{"compound": "Sr2GaSbO6", "space_group": "I4/m", "system": "neutral O vacancy (4-fold site), 40-atom cell", "method": "GGA-PBEsol", "theoretical largest energy gap near the Fermi level [eV]": 1.539, "theoretical electronic gap between occupied and empty levels [eV]": 1.539, "lab value": "undoped Sr2GaSbO6 (B-site ordered tetragonal double perovskite, I4/m): band gap = 3.83 eV (powder, 300 K, diffuse reflectance)"}
{"compound": "Bi₂Te₂Se", "space_group": "R-3m", "system": "ultrathin sheet, thickness 1 layer", "method": "PBE0@PBE", "theoretical VBM–CBM gap [eV]": 1.96, "lab value": "bulk Bi2Te2Se (tetradymite, rhombohedral, R-3m): band gap = 0.26 eV (powder, 300 K, diffuse reflectance FT-IR)"}
{"compound": "TaCu", "space_group": "R-3m", "method": "DFT-LDA", "remark": "doubtful: it includes the strain energy of another functional's geometry", "E_f [eV per atom]": 0.33}
{"compound": "InGa2AlP4", "space_group": "Cm", "system": "(010) surface, 5.9 Å film", "method": "PBE+D3(BJ)", "EA [eV]": 4.86}
{"compound": "Ga₂SeS", "space_group": "R3m", "system": "ultrathin sheet, 2-layer-thick film", "method": "DFT-LDA", "remark": "doubtful", "E_vac − E_VBM [eV]": 6.13}
{"compound": "α-WO₃", "space_group": "P4/ncc", "system": "(100) surface plane, d_slab = 10.5 Å", "method": "GGA-PBEsol", "E_vac − E_VBM [eV]": 8.62}
{"compound": "Bi₃SbTe₆", "space_group": "Cm", "system": "ultrathin sheet, 3-layer-thick film", "method": "PBEsol+D3", "remark": "doubtful", "E_vac − E_VBM [eV]": 4.87}
{"compound": "ZrS", "space_group": "P4/nmm", "method": "PW91", "mean density of states in a window of roughly ±0.2 eV centred on EF [states/eV per atom]": 0.648}